Simulation summary

Compound  Case  Theory  V/N [A^3/atom]  measured
γ-Si3N4  -1.5% biaxial strain in the (001) plane  r2SCAN+D3(BJ)  8  unstrained Si3N4 (P63/m): volume 10.39 Å³/atom (200 K, diffraction)